PBE0@PBE run on MgZnO2 in R-3m, uniaxial [0001] strain of +3% finished: computed electronic band gap = 4.64 eV; vs measured: MgZnO2 (alloy, P63mc): band gap = 4.5 eV (film)
r²SCAN run on Fe2PtNi in Pmmm, uniaxial [010] strain of +2.4% finished: N(E) within ~0.2 eV of EF = 0.546 states/eV per atom, ⟨vF⟩ = 5.078 10⁵ m/s, spin polarization near the Fermi level = -50.52 %, largest local spin magnetic moment μ_spin = 3.015 Bohr magnetons
HSE06@PBE run on trigonal K3NaSe2O8 finished: computed min. direct gap = 5.974 eV
GGA-PBEsol run on ScTi6Nb in P-6m2 finished: N(E) within ~0.2 eV of EF = 1.121 states/eV per atom
GGA-PBE run on ZrTiGe2 in Cmmm finished: mean atomic volume = 17.8 A^3/atom
PET-OMat-S (machine-learned potential) run on BN, free-standing 2D crystal, under an in-plane biaxial strain of +2% (remark: without LO-TO splitting) finished: highest phonon wavenumber at q = 0 (without LO–TO splitting) = 1234 cm^-1
r²SCAN run on cubic CsPbCl3 in Pm-3m (remark: doubtful: it includes the strain energy of another functional's geometry) finished: heat of formation = -1.77 eV/atom
GGA-PBE run on ZrSnS4, free-standing 2D crystal, at the lattice parameters of ZrSnSe4 finished: computed min. direct gap = 0.676 eV
PET-OMat-S (machine-learned potential) run on MnO in R-3m, uniaxial [11-20] strain of +2% finished: mean atomic volume = 11.6 A^3/atom; vs measured: unstrained MnO (Fm-3m): volume = 11.02 Å³/atom (diffraction)
r²SCAN run on Ge2S3Se, sheet (remark: doubtful) finished: conduction band minimum below the vacuum level = 5.64 eV
PET-OMat-S (machine-learned potential) run on GeSi2 in P3m1, uniaxial [0001] strain of -3% finished: strain energy = 9.663 meV/atom, σ_uniaxial (tensile > 0) = -4.826 GPa
r²SCAN run on TiTaNbN3 in C2/m finished: mean atomic volume = 10.3 A^3/atom